With GGA-PBEsol, we obtain for a sheet of Ta4TiS10 a work function φ of 5.99 eV.
With GGA-PBE, we obtain for LaVCuGe in Pnma a calculated gap between occupied and unoccupied bands at the sampled k-points (may overestimate the band gap, reported as 0 below 0.1 eV) of 0.00 eV.
Calculations on Ag2InTaO5 in P4mm (at 5 GPa) with GGA-PBE yield a mean atomic volume of 14.2 Å³ per atom.
With GGA-PBE, we obtain for ordered W0.5Mo0.5O3 in Cmm2 (9 GPa) a longest Mo–neighbour distance in the first coordination sphere of 1.788 Å and a relative volume change of -5.629 %.
Calculations on In4PAs2Sb in R3m with GFN1-xTB (tight binding) yield a mean atomic volume of 29.1 Å³ per atom.
With GGA-PBEsol, we obtain for EuPd2Sn2 in P4/nmm (+1.5% biaxial strain in (100), no Poisson relaxation) a magnetization M of 1.38 μB/atom.
With GGA-PBE, we obtain for NaCaAsO4 in Pnma (+4.5% biaxial strain in the (001) plane) a mean atomic volume of 15.7 Å³ per atom. Measurements on unstrained NaCaAsO4 (Pnma) find a volume of 14.32 Å³/atom (173 K, diffraction).
With MACE-MPA-0 (machine-learned potential), we obtain for SrCaZr2O6 in P4/mmm a C11 of 319.0 GPa, a C12 of 80.89 GPa, a C13 of 77.76 GPa, a C33 of 321.9 GPa and a C44 of -6.10 GPa.
With LDA, we obtain for an atomically thin sheet of SnO (uniaxial strain εxx = +4.8%, x ∥ shortest lattice vector) a hole effective mass mh* harmonically averaged over directions of 2.141 m_0 and a strain energy per atom of -0.889 meV/atom.
With PBEsol0, we obtain for wurtzite InSb (3 GPa) a calculated band-gap energy of 0.88 eV. In experiments on InSb (sphalerite, F-43m) at ambient pressure, the band gap is 0.18 eV (at Γ).
With GGA-PBE, we obtain for PbSi3C3Sn in Cm (remark: doubtful: it includes the strain energy of another functional's geometry) a ΔEf of 0.60 eV/atom.
Calculations on Ni3N4 in Fd-3m with r²SCAN yield a mean density of states in a window of roughly ±0.4 eV centred on EF of 0.548 states/eV per atom.